Computed values

DFT-r2SCAN run on VCd3 (Pm-3m) finished: net magnetic moment μ = 0.76 Bohr magnetons per atom
DFT-r2SCAN run on La2Rh4FeBi3 (P-4m2, tetragonal) (remark: not the ground state) finished: net magnetic moment μ = 0.28 Bohr magnetons per atom
DFT-HSE06 run on Mo2Ta2S3Te5 (P3m1, trigonal) finished: net magnetic moment μ = 0.13 Bohr magnetons per atom
DFT-r2SCAN run on W2Ir3Co3 (P-6m2, hexagonal), (11-20) biaxial strain, ε = +1.5% finished: net magnetic moment μ = 0.44 Bohr magnetons per atom
DFT-r2SCAN run on SrMnCdP (P4/nmm), on the lattice of SrMnZnP finished: net magnetic moment μ = 0.49 Bohr magnetons per atom
r2SCAN+SOC run on LaMnGe (Pmmn, orthorhombic), parallel magnetic moments finished: net magnetic moment μ = 1.06 Bohr magnetons per atom
DFT-r2SCAN run on K2NiCoH6 (P-3m1, trigonal) finished: net magnetic moment μ = 0.10 Bohr magnetons per atom
DFT-r2SCAN run on VNbS2Se2 (P-3m1, trigonal) finished: net magnetic moment μ = 0.20 Bohr magnetons per atom
OFR2 run on Pt2NiZn (I4/mmm), spins alternating (110) planes finished: net magnetic moment μ = 0.00 Bohr magnetons per atom
DFT-PBEsol run on Mn4NiAl5 (P4/mmm, tetragonal), +2% biaxial (100) strain at constant perpendicular cell length finished: net magnetic moment μ = 0.91 Bohr magnetons per atom; vs experimental value: unstrained Ni0.2Mn0.8Al (alloy, Pm-3m): saturation moment per atom 0.62 μB (4 K, vibrating sample magnetometry)
DFT (LDA) run on Ti2FeN (R-3m, rhombohedral) finished: net magnetic moment μ = 0.04 Bohr magnetons per atom
HSEsol run on BaCr2O5 (Pmmn) finished: net magnetic moment μ = 0.00 Bohr magnetons per atom
DFT (LDA) run on ZrTiV2Pd12 (I4/mmm, tetragonal) finished: net magnetic moment μ = 0.17 Bohr magnetons per atom
DFT (LDA) run on UPtSn (P-62m, hexagonal) finished: net magnetic moment μ = 0.85 Bohr magnetons per atom
PBEsol+U+SOC run on RbPrSe2 (R-3m, rhombohedral) finished: net magnetic moment μ = 0.48 Bohr magnetons per atom
r2SCAN+rVV10 run on MnBi2O6 (P-31m), on the lattice of MgBi2O6 finished: net magnetic moment μ = 0.33 Bohr magnetons per atom
SCAN+rVV10 run on RuNb3CrN5 (Imm2, orthorhombic) finished: net magnetic moment μ = 0.32 Bohr magnetons per atom
MS2 run on CoNi5 (C2/m, monoclinic) finished: net magnetic moment μ = 0.89 Bohr magnetons per atom
DFT-r2SCAN run on PdCo4 (C2/m) finished: net magnetic moment μ = 1.56 Bohr magnetons per atom
LAK run on Sc2FeZn4Ge2 (I4/mmm, tetragonal) finished: net magnetic moment μ = 0.24 Bohr magnetons per atom
DFT-PBEsol run on MnFeIr2Co2Pb2 (P-4m2, tetragonal) finished: net magnetic moment μ = 1.33 Bohr magnetons per atom
DFT-HSE06 run on PdCo2PtGe2 (Amm2), at 3 GPa finished: net magnetic moment μ = 0.00 Bohr magnetons per atom
DFT-HSE06 run on LiMnPO5 (P-1, triclinic) finished: net magnetic moment μ = 0.00 Bohr magnetons per atom
DFT-r2SCAN run on RbNaMnF5 (Pmmm, orthorhombic) finished: net magnetic moment μ = 0.50 Bohr magnetons per atom
AM05 run on FePt4Zn (P4/mmm, tetragonal), (001) biaxial strain, ε = -1.5% finished: net magnetic moment μ = 0.59 Bohr magnetons per atom
PBEsol+SOC run on Ti3Cu4 (I4/mmm, tetragonal) finished: net magnetic moment μ = 0.06 Bohr magnetons per atom
EV93 run on Cr5Fe (Cmmm, orthorhombic) finished: net magnetic moment μ = 0.36 Bohr magnetons per atom
r2SCAN+rVV10 run on Ti2Ru (P-3m1, trigonal) finished: net magnetic moment μ = 0.42 Bohr magnetons per atom
DFT-r2SCAN run on FeIn2 (Fddd, orthorhombic) (remark: not the ground state) finished: net magnetic moment μ = 0.76 Bohr magnetons per atom
DFT-HSE06 run on Ba3CoV2O9 (P-3m1), on the lattice of Ba3CoNb2O9 finished: net magnetic moment μ = 0.20 Bohr magnetons per atom
DFT-r2SCAN run on LiTi3O6 (Cm, monoclinic) finished: net magnetic moment μ = 0.10 Bohr magnetons per atom
MS-B86bl run on Ni5Mn3 (I4/mmm, tetragonal) finished: net magnetic moment μ = 1.78 Bohr magnetons per atom